First-principles data

Formula; Symmetry; Method; Theoretical band gap [eV]; expt.
cubic CsAu (cesium auride); Pm-3m; DFT (PBEsol); 0.78; optical gap = 2.6 eV (optical absorption)
GeSiC2; P-4m2; HSE06@PBE; 2.34; -
wurtzite ZnO; P63mc; DFT (PBE); 0.82; band gap = 3.2 eV (bulk)
orthorhombic K2AuP (potassium gold phosphide); Cmcm; WC; 0.87; -